formula; space group; system; functional; remark; result; experiment
MnNiS₃Se; Cm, monoclinic; -; rev-vdW-DF2; -; "mean density of states in a window of roughly ±0.2 eV centred on EF 0.476 states/eV per atom; spin polarization ratio near the Fermi energy -24.98 %; highest spin magnetic moment among all atomic sites 2.483 Bohr magnetons"; -
CuMnO2; P-1; -1% biaxial strain in the (001) plane; PBEsol; -; volume per atom 11.0 Å^3/atom; unstrained CuMnO2 (C2/m): volume = 11.38 Å³/atom (diffraction)
C₂₂H₁₂S₂; P1, triclinic; -; rVV10; -; average electron effective mass 1.83 m_e; -
C26H34N4; P-1; at 1 GPa; GAM; -; average electron effective mass 2.41 m_e; -
Ba2LuScAu2Te6; C2/m; -; PBEsol; doubtful: the gap is so narrow that the bands may be inverted; average electron effective mass 0.49 m_e; -
K2SnCl4I2; I4/mmm; -; MACE-MPA-0 (machine-learned potential); -; lowest zone-center optical phonon frequency (negative if imaginary) -38.90 1/cm; -
Au₂InPd; P3m1, trigonal; -; PBEsol; -; "mean density of states in a window of roughly ±0.2 eV centred on EF 0.357 states/eV per atom; mean Fermi speed 7.522 10⁵ m/s"; -
CNb; Fm-3m, cubic; in the unit cell of HfC; r²SCAN; -; "mean density of states in a window of roughly ±0.2 eV centred on EF 0.401 states/eV per atom; mean Fermi speed 7.628 10⁵ m/s; isotropic shear modulus μ (Hill approximation) 163.1 GPa; Young's modulus E in the Hill approximation 390.0 GPa; single-crystal elastic constant C11 442.5 GPa; single-crystal elastic constant C12 99.45 GPa"; "unstrained CNb (Fm-3m): shear modulus = 182 GPa, Young's modulus = 580 GPa; unstrained CNb (rock salt, Fm-3m): C11 = 620 GPa (single crystal), C12 = 200 GPa (single crystal)"
ClHLi₂; R-3m, rhombohedral; ε_biax = +3% in the (0001) plane, all other strains zero; HSE06@PBE; -; computed direct band gap 4.984 eV; -
KRbTe₅; Cm, monoclinic; -; r²SCAN; -; average electron effective mass 0.20 m_e; -
ordered La₄AsTe₂Se₀.₅S₀.₅; C2/m, monoclinic; -; PBEsol; -; "mean density of states in a window of roughly ±0.4 eV centred on EF 0.492 states/eV per atom; isotropic shear modulus μ (Hill approximation) 34.85 GPa; Young's modulus E in the Hill approximation 89.33 GPa; Voigt-Reuss-Hill Poisson ratio ν_VRH 0.282; longitudinal sound speed in the polycrystalline material 4.184 km s⁻¹; transverse elastic wave velocity in the polycrystal 2.306 km s⁻¹"; -
ordered BaMg₀.₇₅Zn₀.₂₅; P4/mmm, tetragonal; -; PET-MAD-S 1.6 (machine-learned potential); -; B0 18 GPa; -
Br₆Ni₂Zn; P-31m, trigonal; in the unit cell of CdNi₂Br₆; HSE06; doubtful; mh* (harmonic average over directions) 1.113 m_e; -
Kr; P6₃/mmc, hexagonal; -; HSE06+D3; -; "computed direct band gap 8.643 eV; mh* (harmonic average over directions) 3.141 m_e; isotropic shear modulus μ (Hill approximation) 0.86 GPa; Young's modulus E in the Hill approximation 2.16 GPa; single-crystal elastic constant C11 2.75 GPa; single-crystal elastic constant C12 1.10 GPa"; Kr (solid, Fm-3m): band gap = 11.7 eV (20 K, optical absorption)
Ag₄Pd₅; C2/m, monoclinic; -; PBEsol; -; volume per atom 15.4 Å^3/atom; -
Nb₇Ta₂; C2/m, monoclinic; under 4 GPa; r²SCAN; -; mean density of states in a window of roughly ±0.2 eV centred on EF 1.345 states/eV per atom; -